GGA-PBEsol predicts that a (11-20)-oriented CMoTi surface (space group P3m1, #156) (7.5 Å thick film) has a work function of 3.59 eV.
GGA-PBEsol gives Al2O3 (space group R-3) a formation energy of -2.99 eV per atom. Experimentally, Al2O3 (corundum, R-3c) has a formation enthalpy of -1670 kJ/mol (293 K).
LAK gives a thin (110)-oriented layer of gallium nitride (GaN) (about 8 Å thick, with aluminum in place of the outermost gallium) an ionization potential of 5.60 eV.
LDA+SOC gives a sheet of SnSSe (space group P63mc) (2 layers) (remark: doubtful) an electron affinity of 5.94 eV.
GGA-PBE predicts that GaInO6Sc2 (space group R3, #146) (remark: doubtful: it includes the strain energy of another functional's geometry) has a formation energy of -2.55 eV per atom.
GGA-PBEsol gives Te4Zr5 (space group I4/m, #87) a volume of 24.4 Å³ per atom. Experimentally, Te4Zr5 (I4/m) has a volume of 24.74 Å³/atom (293 K, diffraction).
LDA gives a (11-20)-oriented B2NP surface (space group P3m1, #156) (7.2 Å thick film) (remark: doubtful: it includes the strain energy of another functional's geometry) a surface energy of 0.42 J/m².
GGA-PBE gives AlGa2O6Sc (space group R3, #146) an energy of mixing from Ga3AlO6 and Sc3AlO6 in the R3 structure of 12.85 meV/atom.
r²SCAN gives N4OSTi4 (space group Cm, #8) a hole mass (harmonic mean over directions) of 3.263 m_e.
r²SCAN predicts that Cd3Os4Si3 (space group C2/m, #12) has a density of states within about 0.2 eV of the Fermi level of 0.655 states/eV per atom.
PET-OMAD-S (machine-learned potential) gives Bi3Cu4S8Sb (space group Pm, #6) a transverse speed of sound in a polycrystal of 1.958 km/s and an elastic Debye temperature of 237.1 K.
vdW-DF2 predicts that the (010) surface of CoNiGeSi (space group Pmc21) (11.7 Å film) (remark: doubtful: it includes the strain energy of another functional's geometry) has a surface energy of 1.52 J/m².
r²SCAN predicts that a (010)-oriented Hg3SeTe4Zn2 surface (space group Cm, #8) (9.0 Å thick film) has an ionization potential of 5.37 eV.
GGA-PBEsol predicts that the (100) surface of Ga3PAsSb (space group Imm2) (8.2 Å film) has an ionization potential of 4.62 eV.
WC gives the (001) surface of cubic NiP2 (space group Pa-3) (10.8 Å film) a work function of 4.85 eV.
GGA-PBE gives a neutral Be vacancy (4-fold site) in BaBe3O4 (space group P-62c) (64-atom cell, from the pure elements) a formation energy of 7.93 eV.
PET-OMAD-S (machine-learned potential) predicts that C6Nb3Ta2V (space group C2/m, #12) has a transverse speed of sound in a polycrystal of 3.946 km/s and an elastic Debye temperature of 593.9 K.
SevenNet-l3i5+D3(BJ) (machine-learned potential) predicts that CdMg3S3Se3Zn2 (space group P31m, #157) has a volume of 23.5 Å³ per atom.
GGA-PBEsol gives Sb on the Pb site (SbPb) (site 2 of 2) in Pb3SnTe4 (space group P4/mmm, #123) (sublattice concentration 1/12) a substitution energy of 1.08 eV.
GGA-PBE gives a neutral Ga vacancy in GaSb (space group P3m1) (36-atom cell, Ga-rich) (remark: doubtful) a formation energy of 1.90 eV.
PBE+D3(BJ) gives a neutral Al vacancy (next to 1 Al and 3 S) in Al2SeS (space group P-6m2) (under +1.5% of biaxial strain in the (0001) plane (on the ordered crystal's own axes), 32-atom cell, from the pure elements) a formation energy of 2.75 eV.
rSCAN predicts that a (11-20)-oriented AlGaPSb surface (space group R3m, #160) (8.2 Å thick film) has an ionization potential of 5.29 eV.
GGA-PBEsol gives a nanosheet of Hf3Se8Zr a formation energy of -1.31 eV per atom.
SevenNet-0+D3(BJ) (machine-learned potential) predicts that a nanosheet of GaInTe2 (space group P6_3mc, #186) (1 layer thick) has a cleavage energy of 0.31 J/m².
MS2 gives a (110)-oriented AlNbRu2 surface (space group P4/mmm, #123) (6.5 Å thick film) a work function of 4.69 eV.
GGA-PBEsol gives a thin (001)-oriented layer of Al3As2Y2 (film thickness ~14 Å, plane indexed on the ordered lattice, Bi replacing the outermost As atoms) a density of states within about 0.2 eV of the Fermi level of 0.350 states/eV per atom.
r²SCAN gives Mg6SeTe7Zn2 (space group Imm2, #44) a formation energy of -0.83 eV per atom.
GGA-PBEsol predicts that a neutral missing Br atom (VBr) in PbFCl-type BrCaF (24-atom simulation cell) has a net spin moment of the cell of 1 μB and a largest spin moment on one atom of 0.026 μB.
PET-MAD-S 1.6 (machine-learned potential) predicts that a (100)-oriented IrO4W surface (space group Cmmm, #65) (9.9 Å thick film) has a surface energy of 2.13 J/m².
revTPSS gives a neutral Hf vacancy in HfZrSe3Te (space group P3m1) (24-atom cell) a density of states within about 0.4 eV of the Fermi level of 0.232 states/eV per atom.
PET-OMat-S (machine-learned potential) predicts that Ga4PAs2Sb (space group Cm) has an elastic Debye temperature of 310.6 K.
GGA-PBE predicts that a (11-20)-oriented CCaFKO3 surface (space group P-6m2, #187) (7.7 Å thick film) has a surface energy of 0.43 J/m².